Compound & Symmetry & Case & Theory & Remark & Cell volume per atom [A^3/atom] & experiment \\
\hline
W3VS7Se & P3m1 & - & PBE+D3(BJ) & - & 17.4 & - \\
Cd3Al & P4/mmm & - & GGA-PBE & - & 21.4 & - \\
Cd2Bi & P63/mmc & - & MACE-MPA-0 (machine-learned potential) & - & 27.1 & - \\
TiCrP & P-62m & under an applied pressure of 10 GPa & r²SCAN & - & 12.1 & TiCrP (P-62m) at ambient pressure: volume 12.96 Å³/atom (diffraction) \\
YScInN3 & I4mm & -2% isotropic strain within the (100) plane & MACE-MPA-0 (machine-learned potential) & - & 12.9 & - \\
In2Ga2AsBi3 & Imm2 & under an applied pressure of 0.5 GPa & GGA-PBE & - & 29.2 & - \\
Ti3AlB2 & P63/mmc & - & PET-MAD-S 1.6 (machine-learned potential) & - & 13.8 & - \\
Ge & P43212 & - & CHGNet 0.3.0 (machine-learned potential) & doubtful: it relaxed to a cell whose proportions differ from the given one's by over 8% & 20.9 & volume 20.45 Å³/atom (diffraction) \\
alpha-zirconium monosilicide & Pnma & - & GGA-PBEsol & - & 17.3 & volume 17.41 Å³/atom (diffraction) \\
α-manganese monoarsenide & P63/mmc & - & PET-OMat-S (machine-learned potential) & - & 15.8 & MnAs (Pnma): volume 16.73 Å³/atom (diffraction) \\
K2PtF4 & Fmmm & - & PET-OMat-S (machine-learned potential) & - & 18.8 & - \\
Ba2AlTaO6 & P4/mmm & +2% biaxial strain in the (100) plane & DFT-LDA & - & 12.8 & - \\